When lead monoxide (space group P4/nmm) is calculated with rVV10, the volume per atom is 20.8 A^3/atom. In the lab, it shows a volume of 19.68 Å³/atom (77 K, diffraction).
When GaMn (space group P213) is calculated with DFT (PBEsol), the volume per atom is 13.1 A^3/atom.
We ran rVV10 on Ge4O2SeTe (space group Pm) and found that its volume per atom is 22.3 A^3/atom.
We ran DFT (PBE) on GaAl4InN6 (space group Cm) and found that its volume per atom is 11.6 A^3/atom.
We ran GFN1-xTB (tight binding) on Ag3CuI4 (space group P-43m) and found that its volume per atom is 34.3 A^3/atom.
When Sb2STe2 (space group R3m) is calculated with PBE+D3(BJ), the volume per atom is 28.4 A^3/atom.
When Ru2TaSc (space group Fm-3m) is calculated with DFT (PBEsol), the volume per atom is 15.5 A^3/atom.
We ran DFT (PBE) on vacancy-ordered double perovskite cesium tin(IV) chloride and found that its volume per atom is 34.4 A^3/atom. When it is measured, the volume is 30.77 Å³/atom (diffraction).
We ran PBE+D3(BJ) on TaHf2S2Se4 (space group Cm) and found that its volume per atom is 22.2 A^3/atom.
We ran SevenNet-l3i5 (machine-learned potential) on TiSi (space group Cmmm) and found that its volume per atom is 14.7 A^3/atom.
When LuNiP (space group F-43m) is calculated with DFT (PBEsol), the volume per atom is 16.2 A^3/atom.
When Sn4Pb4S4TeSe3 (space group R3m) is calculated with DFT (PBE), the volume per atom is 28.7 A^3/atom.
We ran rigid-ion Morse (force field) on SnSi3O8 (space group C2/m) and found that its volume per atom is 9.2 A^3/atom.
When InSc4N5 (space group I4/mmm) is calculated with DFT (PBEsol), the volume per atom is 11.5 A^3/atom.
We ran DFT (PBE) on GaInN2 (space group Cm) and found that its volume per atom is 13.8 A^3/atom.
We ran PET-OMAD-S (machine-learned potential) on RuTiSi (space group Pnma) and found that its volume per atom is 14.2 A^3/atom. When RuTiSi (Ima2) is measured, the volume is 14.16 Å³/atom (diffraction).
We ran DFT (PBE) on Cu5Ni3Co4 (space group Pmm2) and found that its volume per atom is 11.3 A^3/atom.
When Co2WZr3Si3 (space group Amm2) is calculated with PW91, the volume per atom is 15.6 A^3/atom.
We ran MACE-MPA-0 (machine-learned potential) on V2ZrN3 (space group P-3m1) and found that its volume per atom is 9.8 A^3/atom.
We ran DFT (PBEsol) on SnGe2SiO8 (space group Pm) and found that its volume per atom is 9.7 A^3/atom.
When Ba2TaSnO6 (space group Fm-3m) is calculated with SevenNet-0 (machine-learned potential), the volume per atom is 15.4 A^3/atom.
When GeHfSn4N8 (space group Pm) is calculated with DFT (PBE), the volume per atom is 16.4 A^3/atom.
We ran SevenNet-l3i5 (machine-learned potential) on SnSiGe2 (space group Pmm2) and found that its volume per atom is 25.4 A^3/atom.
We ran MACE-MPA-0 (machine-learned potential) on HfVO4 (space group Pmc21) and found that its volume per atom is 18.9 A^3/atom.